Q: What does r2SCAN+rVV10 give for Nb2B3Sb (Cmcm, orthorhombic)?
A: The magnetic moment is 0.0 μ_B/atom.

Task: estimate the r2SCAN+rVV10 result for Tl2InGaTe4 (I-42m, tetragonal).
Answer: magnetic moment 0.0 μ_B/atom

Task: estimate the derived from HSE06, and from the study of doping limits (r2SCAN, against HSE06's band edges) result for Mg9HgAl4Se16 (C2).
Answer: Fermi energy range ΔE_F between the two doping limits 1.27 eV

Q: What does r2SCAN+rVV10 give for a (131)-oriented SrPb2Bi surface (Cmcm, orthorhombic)?
A: The work function φ is 3.5 eV.

Q: What does r2SCAN+rVV10 give for GaAlSeS2 (P3c1)?
A: The average volume per atom is 21 Å³ per atom.

Q: What does r2SCAN+rVV10 give for K2S11 (C2)?
A: The bulk modulus is 14 GPa.

Task: estimate the r2SCAN meta-GGA result for K3Zr8O8N4 (P-3m1, trigonal).
Answer: enthalpy of formation -2.6 eV per atom

Task: estimate the r2SCAN meta-GGA result for a (010)-oriented Ta29AsN50 surface (Cm, monoclinic).
Answer: ionisation energy 5.2 eV

Task: estimate the HSEsol result for calcite-type aluminum orthoborate (R-3c, rhombohedral).
Answer: magnetic moment 0.0 μ_B/atom

Task: estimate the r2SCAN+rVV10 result for RaBaCuScO3Te (P4mm, tetragonal).
Answer: enthalpy of formation -2.4 eV per atom

Task: estimate the r2SCAN+rVV10 result for y-yttrium disilicate.
Answer: average volume per atom 13 Å³ per atom
In the lab, it shows a volume of 12.79 Å³/atom (diffraction).

Task: estimate the HSE06+D3 result for Ag2MnWO6 (P-31c).
Answer: theoretical band gap E_g 2.7 eV